Computed values

According to PBE, the In_{Si} defect in lithium silicide (Li2Si) [R-3m] (1 in 8) (remark: doubtful: it includes the strain energy of another functional's geometry) has a substitutional energy of 0.38 eV.
According to PBEsol, the (100) facet of Al5P2As3 [I-4m2] (5.9 Å film) has an EA of 5.21 eV.
At the LDA level, hafnium zirconium selenide (Hf3ZrSe8) [P-3m1] shows a calculated electronic gap between occupied and empty levels of 0.082 eV.
At the PBE+D3 level, the (100) facet of cadmium zinc telluride (Cd2ZnTe3) [I-4m2] (6.9 Å film) shows an EA of 3.57 eV.
In the lab, undoped AlN (zinc blende, F-43m) shows a band gap of 5.34 eV (indirect). At the optB88-vdW level, a neutral Al vacancy in AlN [F-43m] (54-atom cell) shows a calculated widest gap in the density of states around E_F of 2.306 eV and a calculated electronic gap between occupied and empty levels of 0.121 eV.
According to LDA, the (11-20) facet of SnSiGe2 [P3m1] (4.1 Å film, hydrogen-capped) has a calculated minimum direct energy gap of 2.911 eV.
At the LDA level, the (11-20) facet of scandium gallium oxide (ScGaO3) [R-3] (10.4 Å film) shows an EA of 4.00 eV.
According to LDA, a free-standing 2D crystal of Pt3SSe5 (remark: doubtful) has an E_vac − E_VBM of 6.23 eV.
Experimentally, NiFe (P4/mmm) has a volume of 11.49 Å³/atom (diffraction). According to EAM (force field), NiFe intermetallic [C2/m] has an average volume per atom of 11.3 Å³ per atom.
According to PBEsol, the Vac_{Al}⁰ defect in aluminum gallium oxide (AlGaO3) [R32] (40-atom cell) has a net spin magnetization integrated over the cell of 3 μ_B and a largest on-site spin moment of 0.323 μ_B.
According to PET-OMAD-S (machine-learned potential), WMo3TeS4Se3 [Pm] (remark: doubtful: it includes the strain energy of another functional's geometry) has an enthalpy of mixing ΔH_mix from the Pm end members WMo3S5Se3 and WMo3Te5Se3 of 0.709 meV/atom.
According to r²SCAN+D3(BJ), a free-standing 2D crystal of TiSn2S3Se3 [R3] (2 layers) (remark: doubtful) has an EA of 6.09 eV.
Measurements on VNi2 (Immm) find a = 2.559, b = 3.549, c = 7.641 Å (diffraction, on the paper's own axes). At the PBE level, Pt2Mo-type VNi2 [Immm] shows a cell length a of 2.536 Å, a unit-cell edge length b of 3.562 Å, a length of lattice vector c of 7.613 Å, a D_calc of 8.127 g cm⁻³, an avg. NN distance r_NN of 2.523 Å and a shortest interatomic distance of 2.520 Å.
According to MACE-MPA-0 (machine-learned potential), Al7P2As2Sb3 [R3m] has an E_f of -0.33 eV atom⁻¹.
According to PW91, the (001) facet of Hf2Au intermetallic [I4/mmm] (11.5 Å film) (remark: doubtful: it includes the strain energy of another functional's geometry) has a γ_surf of 2.70 J m-2.
At the PET-OMat-S (machine-learned potential) level, the Vac_{S}⁰ defect in Mo2STe3 [P3m1] (24-atom cell, from the pure elements) (remark: doubtful: it includes the strain energy of another functional's geometry) shows a formation energy E_f of 3.20 eV.